Calculated properties

DFT (PBE) predicts that Ir3Ge7-type trimolybdenum heptaantimonide has a longitudinal sound speed cl of 4.63 km/s, a S-wave velocity VS of 2.52 km/s and a Debye temperature of 296 K. Measurements on Mo3Sb7 (Im-3m) find a Debye temperature of 283 K (polycrystal, calorimetric, relaxation calorimetry). r2SCAN+D3 gives DyCuGe in P6_3mc a longitudinal sound speed cl of 4.51 km/s, a S-wave velocity VS of 2.64 km/s and a Debye temperature of 326 K. RPBE predicts that C15 ZrZn2 in Fd-3m has a longitudinal sound speed cl of 4.98 km/s, a S-wave velocity VS of 2.90 km/s and a Debye temperature of 370 K. In experiments on ZrZn2 (Fd-3m), the Debye temperature is 327 K (cubic Laves phase, MgCu2 type, polycrystal, calorimetric, at 0 K, zero field). r2SCAN+D3 gives shandite-type Co3Sn2S2 a longitudinal sound speed cl of 5.29 km/s, a S-wave velocity VS of 3.00 km/s and a Debye temperature of 400 K. optB86b-vdW gives thallium gallium ditelluride in I4/mcm a longitudinal sound speed cl of 2.59 km/s, a S-wave velocity VS of 1.48 km/s and a Debye temperature of 156 K. In the lab, it shows a Debye temperature of 155 K (TlSe type). rev-vdW-DF2 gives Ba2YCu3O7 in Pmmm a longitudinal sound speed cl of 5.62 km/s, a S-wave velocity VS of 3.05 km/s and a Debye temperature of 425 K. When it is measured, the longitudinal speed of sound is 4.2 km/s (ceramic, 300 K), the transverse speed of sound is 2.6 km/s (ceramic, 300 K) and the Debye temperature is 437 K (from elastic constants, oxygen content 7-x). AM05 predicts that SmCrO3 in Pnma has a longitudinal sound speed cl of 6.50 km/s, a S-wave velocity VS of 3.50 km/s and a Debye temperature of 521 K. rev-vdW-DF2 gives Cr3Ir in Pm-3n a longitudinal sound speed cl of 5.63 km/s, a S-wave velocity VS of 3.02 km/s and a Debye temperature of 431 K. Experiment gives it a Debye temperature of 449 K (calorimetric, specific heat).